Simulation summary

## GeF2 (P212121)
LDA results
theoretical energy gap: 3.92 eV

## CCo3Zn (Pm-3m)
PBEsol results
mass density: 8.430 g/cc
average nearest-neighbor distance ⟨dNN⟩: 1.996 angstrom
lattice parameter a: 3.686 angstrom
Zn-site bond length averaged over the 12 nearest neighbours: 2.606 angstrom

## AuRbSe (Cmcm), +4.5% biaxial strain in the (001) plane, other dimensions held
PBEsol results
mean clamped-ion dielectric constant: 4.487
n∞ (orientational average): 2.118

## ClHg (I4/mmm), +2% biaxial strain in the (100) plane
r2SCAN results
remark: doubtful
mh* (harmonic average over directions): 1.020 m₀

## InAl2P3 (P3m1), -2.4% biaxial strain in the (0001) plane
PET-OMAD-S (machine-learned potential) results
volume per atom: 21.3 Å3/atom

## Pt3PdGeSi3 (Pm), +1.5% biaxial strain in the (100) plane
PBEsol results
density of electronic states g(E) within roughly 0.2 eV on either side of the Fermi level: 0.259 states/eV per atom
strain energy: 4.917 meV atom⁻¹
mean in-plane stress (negative in compression): 3.756 GPa

## Fe2Mn2O9V2 (P-3c1)
PBE+U results
net magnetization: 0.00 μB per atom

## AsGaInN (P3m1)
PBE+D3 results
remark: doubtful: it includes the strain energy of another functional's geometry
ΔEf: 0.19 eV per atom

## Mg2Zn5O7 (R3m), at 4 GPa
r2SCAN results
theoretical smallest direct gap: 1.510 eV

## GeSi9TaW4 (I4mm)
LDA results
remark: doubtful: it includes the strain energy of another functional's geometry
ΔEf: -0.39 eV per atom

## Cs2I6Pd (Fm-3m), +2% uniaxial strain along [110]
PBE results
strain energy: 0.482 meV atom⁻¹
uniaxial stress (tension positive): 0.166 GPa

## AgAsCl6Cs2 (P4/mmm)
PBEsol results
mass density: 3.994 g/cc
average nearest-neighbor distance ⟨dNN⟩: 2.710 angstrom
lattice parameter a: 5.069 angstrom
c-axis length: 10.70 angstrom
As-site bond length averaged over the 6 nearest neighbours: 2.507 angstrom

## CGe4Si4Ta (Cm)
PET-MAD-S 1.6 (machine-learned potential) results
volume per atom: 19.3 Å3/atom

## In6S5Te, freestanding sheet, -0.75% uniaxial strain along a shortest lattice vector
PBEsol results
remark: doubtful
electron affinity: 4.42 eV

## InP6Sc2Y3 (P3m1)
r2SCAN+SOC results
density of electronic states g(E) within roughly 0.4 eV on either side of the Fermi level: 0.116 states/eV per atom

## GeSi5N8 (Pm), +3% uniaxial strain along [010], other dimensions held
PBE results
min. optical phonon freq. at Γ (imag. as negative): 151.2 1/cm

## β-MoSi2 (P6_222)
HSEsol results
theoretical smallest direct gap: 1.125 eV

## BaSrMgWO6 (F-43m)
PBE results
ΔEf: -2.74 eV per atom

## B1 CrN
PBEsol results
remark: not the ground state
density of electronic states g(E) within roughly 0.2 eV on either side of the Fermi level: 1.159 states/eV per atom
electron spin polarization in an energy window around EF: 55.36 %
max. atomic spin moment ms: 1.748 μ_B
expt.: ordered moment 2.4 μB (for Cr, in the orthorhombic phase below the Néel point, by neutron diffraction)

## BiO6RbZr2 (P4/mmm)
PBE results
remark: doubtful
mh* (harmonic average over directions): 1.842 m₀

## CuRh4Ta2Ti3 (P4mm)
MACE-MPA-0 (machine-learned potential) results
bulk modulus B0: 193 GPa

## HfSiO4 (P63mc)
r2SCANh results
theoretical smallest direct gap: 6.155 eV

## B2 RuZr
MACE-MPA-0 (machine-learned potential) results
isotropic shear modulus μ (Hill approximation): 73.69 GPa
Young's modulus (Voigt–Reuss–Hill average): 195.9 GPa
elastic constant C11: 334.7 GPa
elastic constant C12: 118.9 GPa
elastic constant C44: 56.85 GPa
Poisson's ratio (Voigt–Reuss–Hill average): 0.329

## EuOs4Sb12 (Im-3)
r2SCAN results
remark: doubtful
density of electronic states g(E) within roughly 0.4 eV on either side of the Fermi level: 0.528 states/eV per atom
electron spin polarization in an energy window around EF: 31.50 %

## GaIn5Se4Te2 (P3m1), +2.4% biaxial strain in the (0001) plane
LDA results
remark: doubtful: the gap is so narrow that the bands may be crossed or inverted
theoretical energy gap: 0.14 eV

## AuAlSe2, sheet, +1.5% biaxial strain in its plane
PBE0@PBE results
theoretical smallest direct gap: 2.139 eV

## AgAl3Li2O6 (C2/m), -1.6% biaxial strain in the (001) plane
PBE results
remark: doubtful
mh* (harmonic average over directions): 3.485 m₀

## Mo
PBE results
density of electronic states g(E) within roughly 0.2 eV on either side of the Fermi level: 0.618 states/eV per atom
mean Fermi speed: 7.959 10⁵ m/s
isotropic shear modulus μ (Hill approximation): 118.2 GPa
Young's modulus (Voigt–Reuss–Hill average): 308.0 GPa
elastic constant C11: 466.7 GPa
elastic constant C12: 157.6 GPa
expt.: shear modulus 126 GPa (polycrystal, 293 K), Young's modulus 324 GPa (wire), C11 441 GPa (cubic, single crystal, 298 K, adiabatic), C12 176 GPa (bcc)

## C2HfZr (P4/mmm)
LDA results
volume per atom: 12.3 Å3/atom

## Mo2S3Te (P-6m2), P3m1 order with 15% unlike pairs
MACE-MPA-0+D3(BJ) (machine-learned potential) results
relative energy vs. the P3m1 ordering with 20% heteroatomic pairs: -1.755 meV atom⁻¹

## beta-Cu2HgI4 (I-42m), +2.4% uniaxial strain along [110], other dimensions held
PBE results
CBM effective mass: 0.19 m₀

## GeN8Si2Sn3 (Pm)
PBEsol results
lattice parameter a: 7.983 angstrom
b: 3.192 angstrom
c-axis length: 8.047 angstrom
mass density: 5.368 g/cc
average nearest-neighbor distance ⟨dNN⟩: 1.862 angstrom
angle β between the conventional lattice vectors a and c: 115.8 °